{"compound": "SrRh2Ga2", "space_group": "Fddd, No. 70", "method": "DFT-PBEsol", "calculated Eg [eV]": 0.00}
{"compound": "CsKMoBr6", "space_group": "F-43m", "system": "on the lattice of CsKUBr6", "method": "HISS", "net magnetic moment μ [μB/atom]": 0.22}
{"compound": "ordered In0.6Ga0.4As", "space_group": "C2, No. 5", "method": "DFT-r2SCAN", "calculated lowest direct band-gap energy E_dir [eV]": 0.347}
{"compound": "FeNi9Cu2", "space_group": "P4/mmm", "method": "LAK", "net magnetic moment μ [μB/atom]": 0.76}
{"compound": "GaAlBAs3", "space_group": "Cm", "method": "DFT-HSE06", "atomic volume [A^3/atom]": 19.5}
{"compound": "Ga5N2AsSb2", "space_group": "I-4m2, No. 119", "method": "DFT-PBEsol", "reflectance R at λ = 589 nm [%]": 29.96, "RI at 589 nm": 3.123, "589 nm extinction coefficient": 0.914, "RI at 193 nm": 1.490, "193 nm extinction coefficient": 2.349}
{"compound": "RuCo3Ag", "space_group": "R3m, No. 160", "method": "rSCAN", "net magnetic moment μ [μB/atom]": 1.34}
{"compound": "Ti3Co4Ag", "space_group": "P3m1, No. 156", "method": "rMS-RPBEl", "DOS within ~0.2 eV of EF [states/eV per atom]": 0.853, "near-EF spin polarization [%]": -27.69, "maximum local spin moment [Bohr magnetons]": 1.886}
{"compound": "BaRuPF", "space_group": "P4/nmm, No. 129", "system": "+2% [100] uniaxial strain, lateral dimensions fixed", "method": "DFT-r2SCAN", "DOS within ~0.2 eV of EF [states/eV per atom]": 0.281, "energy difference ΔE with respect to the unstrained lattice [meV per atom]": 3.633, "stress along the uniaxial loading direction (positive for tension) [GPa]": 3.051}
{"compound": "Li5NCl2", "space_group": "Immm", "method": "TASK", "remark": "doubtful", "hole eff. mass (directional harmonic avg.) [m0]": 5.108}
{"compound": "HgSc4P4Te", "space_group": "R3m, No. 160", "method": "DFT-r2SCAN", "theoretical density [g cm⁻³]": 5.088, "average nearest-neighbor distance ⟨dNN⟩ [Å]": 2.697, "unit cell dimension a [Å]": 3.752, "c lattice constant [Å]": 50.74, "⟨d⟩ from the Sc site to its 4 NNs [Å]": 2.665}
{"compound": "ZrTi3Co2Si2", "space_group": "Pm, No. 6", "method": "DFT-PBEsol", "DOS within ~0.2 eV of EF [states/eV per atom]": 0.990}
{"compound": "Ca2Co3Cd", "space_group": "R-3m, No. 166", "system": "120° spin configuration", "method": "DFT-PBEsol", "net magnetic moment μ [μB/atom]": 0.00}
{"compound": "CuAu-type In0.5Ga0.5P", "system": "(001)-plane biaxial strain: +1.2%", "method": "CHGNet 0.3.0 (machine-learned potential)", "energy difference ΔE with respect to the unstrained lattice [meV per atom]": 0.876, "direction-averaged in-plane stress σip (positive for tension) [GPa]": 0.499}
{"compound": "TaNb6", "space_group": "I4/mmm, No. 139", "system": "(001)-plane biaxial strain: +1.6%", "method": "DFT-r2SCAN", "DOS within ~0.2 eV of EF [states/eV per atom]": 1.500, "direction-averaged in-plane stress σip (positive for tension) [GPa]": 3.431}
{"compound": "Cr3Ir13", "space_group": "Amm2, No. 38", "method": "DFT-PBEsol", "remark": "doubtful", "DOS within ~0.4 eV of EF [states/eV per atom]": 0.952, "near-EF spin polarization [%]": 0.14, "maximum local spin moment [Bohr magnetons]": 1.041}
{"compound": "FeCo2Cd", "space_group": "P4/mmm, No. 123", "method": "rMS-RPBEl", "calculated Eg [eV]": 0.00}
{"compound": "PdNi2B", "space_group": "Cmcm", "system": "+1% biaxial strain in the (001) plane", "method": "DFT-PBEsol", "atomic volume [A^3/atom]": 10.2}
{"compound": "RbSc5Te8", "space_group": "C2/m, No. 12", "system": "-1% strain applied along the [100] axis", "method": "MACE-MPA-0+D3(BJ) (machine-learned potential)", "energy difference ΔE with respect to the unstrained lattice [meV per atom]": 0.447, "stress along the uniaxial loading direction (positive for tension) [GPa]": -0.477}
{"compound": "LuNbSe4", "space_group": "C2/c, No. 15", "system": "(001)-plane biaxial strain: +1%", "method": "DFT-PBEsol", "DOS within ~0.4 eV of EF [states/eV per atom]": 0.177, "energy difference ΔE with respect to the unstrained lattice [meV per atom]": 1.245, "direction-averaged in-plane stress σip (positive for tension) [GPa]": 0.905}
{"compound": "Ti2ZrMoS8", "space_group": "P2/m, No. 10", "method": "HSE12", "net magnetic moment μ [μB/atom]": 0.17}
{"compound": "LiAlO2", "space_group": "Cm, No. 8", "expt.": "LiAlO2 (P41212): volume 10.52 Å³/atom (diffraction)", "method": "MACE-MPA-0 (machine-learned potential)", "atomic volume [A^3/atom]": 12.0}
{"compound": "Y3AgPd2Si2Ge", "space_group": "Amm2", "system": "+1% uniaxial strain along [100]", "method": "DFT-r2SCAN", "DOS within ~0.2 eV of EF [states/eV per atom]": 0.529, "energy difference ΔE with respect to the unstrained lattice [meV per atom]": 0.591, "stress along the uniaxial loading direction (positive for tension) [GPa]": 0.924}
{"compound": "FeIr4Ni2Pd", "space_group": "Pm", "method": "SevenNet-0 (machine-learned potential)", "bulk modulus K [GPa]": 266}